Fe$_4$Cd$_3$Ge (P4/mmm)
functional: DFT-r2SCAN
remark: doubtful: it relaxed to a cell whose proportions differ from the given one's by over 8%
lowest optical phonon at the zone centre (negative if imaginary): 31.38 cm⁻¹

NaTiTa2O6 (Fm-3m)
functional: DFT-PBEsol
net moment: 0.22 μB/atom

C$_{14}$H$_{22}$CuN$_4$ (P$\bar{1}$), at 1 GPa
functional: rVV10
remark: doubtful: the cell isn't fully relaxed
lowest optical phonon at the zone centre (negative if imaginary): 31.61 cm⁻¹

RhPtAg2Al4 (P4mm)
functional: DFT-PBEsol
density: 8.696 g/cm³
mean distance to the nearest neighbour: 2.645 Å
lattice constant a: 3.043 Å
lattice constant c: 12.82 Å
mean distance from the Rh site to its 8 nearest neighbours: 2.581 Å

C$_4$H$_4$Br$_2$HgN$_2$ (C2/c)
functional: rVV10
volume: 14.4 Å³/atom
lab value: volume = 14.99 Å³/atom (293 K, diffraction)

W$_2$Fe$_3$Si (P6$_3$/mmc), spins parallel
functional: DFT-HSE06
net moment: 1.34 μB/atom

ordered In$_{0.5}$Ga$_{0.5}$Cl$_3$ (C2)
functional: GW (G₀W₀@HSE06)
calculated smallest direct gap: 6.676 eV
median energy of the optical transitions: 11.97 eV

MgAl$_2$SnO$_6$ (P$\bar{3}$m1)
functional: rev-vdW-DF2
shear modulus (Hill average): 58.71 GPa
Young's modulus (Hill average): 144.0 GPa
elastic constant C11: 291.5 GPa
elastic constant C12: 98.11 GPa
elastic constant C13: 46.01 GPa
elastic constant C33: 63.35 GPa

TaNb$_2$Mo$_3$ (I4/mmm), I4/mmm order with 67% unlike pairs
functional: DFT-r2SCAN
density: 10.88 g/cm³
mean distance to the nearest neighbour: 2.784 Å
lattice constant a: 4.553 Å
lattice constant c: 19.28 Å

SiO2 (I41/amd)
functional: DFT-PBEsol
remark: without LO-TO splitting
top optical phonon: 922 cm-1
lab value: SiO2 (rutile (stishovite), P42/mnm): highest zone-centre phonon = 967 cm⁻¹ (Raman scattering)

Ru$_6$AlSi (P4/mmm)
functional: PET-OMat-S (machine-learned potential)
lowest optical phonon at the zone centre (negative if imaginary): -54.31 cm⁻¹

FeMoO4Cl (P4/nmm)
functional: rVV10
volume: 17.2 Å³/atom
lab value: volume = 16.24 Å³/atom (diffraction)